Calculated properties

Within HSE03, wurtzite InP (P6$_3$mc) is found to have a calculated bandgap energy of 1.40 eV. Experimentally, InP (P63mc) has a band gap of 1.42 eV (nanostructure, 300 K, photoluminescence).

wurtzite LiCl was studied in DFT (PBEsol), where its elastic constant C$_{33}$ equals 35.18 GPa and its elastic constant C$_{44}$ equals 8.16 GPa.

An isolated sheet of In$_2$SeS was studied in PET-OMAD-S (machine-learned potential), where its in-plane ⟨Y$_{2D}$⟩ equals 47.93 N/m.

Within DFT-LDA, BaSrZr$_2$O$_6$ (Pmm2) (uniaxially strained by +3% along [001], zero transverse strain) (remark: doubtful) is found to have a directionally averaged hole effective mass (harmonic mean) of 2.463 m_e.

Within PBE+U, LaFe3B4O12 (C2) is found to have a total magnetic moment per atom of 0.25 μB per atom.

Within DFT (PBEsol), CoCuIn$_3$ (P3m1) is found to have a density of states N(E) averaged over approximately E$_F$ ± 0.2 eV of 0.416 states/eV per atom.

TaMoCo$_2$ (Cmmm) ([001]–[100] shear strain: +2.4%) was studied in revTPSS, where its elastic strain energy equals 0.703 meV per atom and its shear component of the stress tensor equals 0.687 GPa.

Within SCAN, HfO$_2$ (I4$_1$/amd) (remark: doubtful: it includes the strain energy of another functional's geometry) is found to have a formation energy per atom of -3.54 eV per atom. When HfO2 (phase not stated) is measured, the formation enthalpy is -1113.5 kJ/mol (298 K).

Within DFT (PBE), TaNbN$_2$ (Pm) is found to have a formation energy per atom of -1.17 eV per atom.

Li2TaNbO6 (R3) was studied in r2SCAN meta-GGA (remark: doubtful: it includes the strain energy of another functional's geometry), where its formation energy per atom equals -2.84 eV per atom.

WMo (R$\bar{3}$m) was studied in PW91 (remark: doubtful: it includes the strain energy of another functional's geometry), where its energy relative to the Cmme phase equals 390.0 meV per atom.

Within r2SCAN meta-GGA, TaNb$_3$Co$_8$ (P3m1) (spin-paired calculation) is found to have a density of states N(E) averaged over approximately E$_F$ ± 0.4 eV of 1.374 states/eV per atom.

HfSnSi$_2$O$_8$ (Pm) (+3% biaxial strain parallel to (001)) was studied in DFT (PBEsol), where its maximum first-shell bond length around silicon equals 1.960 Å and its strain along the (001) plane normal equals -3.192 %.

Rb$_5$AgTe$_3$ (P$\bar{6}$2m) (at p = 1 GPa) was studied in DFT-LDA, where its V/N equals 40.2 Å³/atom.

Within PBE+U, VNb$_2$O$_7$ (Cm) is found to have a calculated band gap on the k-point mesh, which may exceed the true gap (0 if below 0.1 eV) of 0.86 eV.

GeSi$_2$O$_6$ (C222) (-0.8% biaxial strain parallel to (010)) was studied in DFT (PBEsol), where its effective mass of electrons equals 0.54 m_e.

Within DFT (PBEsol), AuCuGa4 (Pmn21) is found to have a formation energy per atom of -0.14 eV per atom.

CuAlAsBr (I2$_1$2$_1$2$_1$) was studied in PET-OMAD-S (machine-learned potential) (remark: without LO-TO splitting), where its highest-frequency Γ mode without LO–TO splitting equals 415 cm^-1.

Within rev-vdW-DF2, WMo$_3$Se$_6$Te$_2$ (P3m1) is found to have a calculated minimum vertical band gap of 1.036 eV.

Hf$_3$ZrS$_8$ (C2/m) (+3% biaxial strain parallel to (100)) was studied in HSE06@PBE, where its calculated minimum vertical band gap equals 1.896 eV.

Within PBE+D3, InAlAsBi (P3m1) is found to have a density of states N(E) averaged over approximately E$_F$ ± 0.2 eV of 0.151 states/eV per atom and a mean Fermi velocity ⟨v$_F$⟩ of 3.246 10⁵ m/s.

FeSe (Cmme) was studied in r2SCAN meta-GGA, where its density of states N(E) averaged over approximately E$_F$ ± 0.4 eV equals 0.378 states/eV per atom and its largest local spin magnetic moment μ$_{spin}$ equals 2.675 μB.

Al$_3$Ni$_2$ (P4/mmm) was studied in DFT (PBE), where its V/N equals 13.1 Å³/atom.

Within DFT (PBE), IrNi2PdSi4 (Pm, No. 6) is found to have a V/N of 13.7 Å³/atom.